Simulation summary

2H-YCuO2 (P63/mmc), at 12 GPa by HSE06 → computed bandgap energy 4.07 eV [experiment: YCuO2 (phase not stated) at ambient pressure: optical gap 3.5 eV]
TaMoN$_2$ (P3m1, #156), +1% uniaxial strain along [0001] by r2SCAN → computed bandgap energy 0.00 eV
Ga$_2$AlSb$_3$ (Cm, #8) by RPBE → computed bandgap energy 0.18 eV
I6PbSi (C2, no. 5) by LDA → computed bandgap energy 0.48 eV
Hf2TiGeO8 (P2), -1.5% uniaxial strain along [001] by PBE → computed bandgap energy 2.95 eV
ordered PtSe$_{0.5}$Te$_{0.5}$, nanosheet, on the lattice of Pt2STe by PBEsol → computed bandgap energy 0.00 eV
ordered Mg$_{0.75}$Cd$_{0.25}$Te (P$\bar{4}$3m, #215), +1.12% shear strain between [001] and [110] by r2SCAN → computed bandgap energy 2.28 eV [experiment: Mg0.75Cd0.25Te (alloy, F-43m): band gap 2.8 eV (film)]
In$_2$Sc$_4$N$_3$Sb$_3$ (P3m1, #156), on the lattice of In2Al4N3Sb3 by rVV10 → computed bandgap energy 0.00 eV
RuSi (Fm-3m), at 4.5 GPa by r2SCAN → computed bandgap energy 0.00 eV [experiment: RuSi (P213) at ambient pressure: band gap 0.26 eV (electrical transport)]
ordered Hf$_{0.25}$Ti$_{0.75}$O$_2$ (C2/m, #12) by GW (G0W0 from PBE) → computed bandgap energy 3.32 eV
Ti2Ta2Co5Ni (P4mm) by r2SCAN → computed bandgap energy 0.00 eV
Ga$_2$AlN$_3$ (P6$_3$mc, #186) by PBE → computed bandgap energy 2.32 eV [experiment: Ga2AlN3 (alloy, P63mc): band gap 4.09 eV (film, photoluminescence peak)]
FeSbS$_4$ (Cm, #8) by LDA → computed bandgap energy 0.00 eV
SbPbPO6 (P312), on the lattice of SbPbAsO6 by mBJ → computed bandgap energy 3.16 eV
ordered GaP$_{0.6}$As$_{0.4}$ (R3m, #160) by PBE → computed bandgap energy 0.85 eV [experiment: GaP0.6As0.4 (alloy, F-43m): band gap 2.1 eV (300 K)]
Ga$_2$Al$_2$PAs$_3$ (Amm2, #38) by r2SCAN+D3(BJ) → computed bandgap energy 1.61 eV
rhombohedral sodium hexafluoroarsenate by PBE+D4 → computed bandgap energy 4.64 eV
Si3P4 (P63/m) by PBE+D3(BJ) → computed bandgap energy 0.00 eV
GeSb$_2$Se$_4$, nanosheet, -1% biaxial strain in its plane by LDA (remark: doubtful: the gap is so narrow that the bands may be crossed or inverted) → computed bandgap energy 0.10 eV
BaPbSn$_2$O$_6$ (Amm2, #38) by HSE06@PBE → computed bandgap energy 2.23 eV
FeSnN$_2$ (P3m1, #156) by WC → computed bandgap energy 0.00 eV
LaLuO3 (P3m1), +0.5% biaxial strain in the (0001) plane by HSE06@PBE → computed bandgap energy 5.88 eV [experiment: unstrained LaLuO3 (perovskite, Pnma): optical gap 5.6 eV]
ordered ZnS$_{0.8}$Te$_{0.2}$ (I$\bar{4}$m2, #119) by HSE06 → computed bandgap energy 1.94 eV
cubic cesium lead bromide (Pm$\bar{3}$m, #221), +5.4% shear strain between [110] and [001] by LAK → computed bandgap energy 2.32 eV
Li$_5$PS$_4$Cl$_2$ (Amm2, #38), +0.5% biaxial strain in the (001) plane by GLLB-SC → computed bandgap energy 4.75 eV
AuSbO$_2$ (R$\bar{3}$m, #166), on the lattice of AuAlO2 by HSE06 → computed bandgap energy 0.00 eV
PbLaAlO4 (I4mm) by PBE → computed bandgap energy 2.36 eV
cesium germanium chloride (CsGeCl$_3$) (R3m, #160) by GW (G0W0 from PBE) → computed bandgap energy 2.51 eV
Ta2O5 (I4/mmm) by HSE06@PBE → computed bandgap energy 3.44 eV [experiment: Ta2O5 (phase not stated): band gap 4.0 eV (approximate)]
MgSnN2 (R3m) by HSE03 → computed bandgap energy 0.66 eV [experiment: MgSnN2 (alloy, Fm-3m): band gap 2.3 eV]
HfTa$_2$NbN$_4$ (Cmmm, #65), at 4.5 GPa by PBE → computed bandgap energy 0.00 eV
carobbiite (potassium fluoride), at 5 GPa by HSE06@PBE → computed bandgap energy 8.98 eV [experiment: KF (rocksalt, Fm-3m) at ambient pressure: band gap 10.9 eV (80 K, direct, Γ15(3/2)-Γ1 interband threshold, optical absorption)]